Simulation summary

Calculations on Ca2SnBiO6 [R3, #146] with MACE-MPA-0 (machine-learned potential) yield a lowest ω_opt(Γ) (< 0 if imaginary) of 141.3 1/cm. Calculations on NbCo3Ge2 [P4/mmm, #123] with SevenNet-0 (machine-learned potential) yield an elastic stiffness c44 of 2.11 GPa and a Hill-averaged Poisson ratio of 0.477. Calculations on NaSbO3 [Cmcm, #63] with SevenNet-l3i5 (machine-learned potential) yield a mean atomic volume of 11.9 Å³ per atom. In experiments on NaSbO3 (R-3), the volume is 12.92 Å³/atom (diffraction). With PET-OMat-S (machine-learned potential), we obtain for MoWIr4Si2 [P4/mmm, #123] a G_VRH of 144.1 GPa, a Young's modulus (Voigt–Reuss–Hill average) of 369.4 GPa, an elastic stiffness c11 of 429.5 GPa, an elastic stiffness c12 of 227.9 GPa, an elastic stiffness c13 of 193.8 GPa and an elastic stiffness c33 of 448.5 GPa.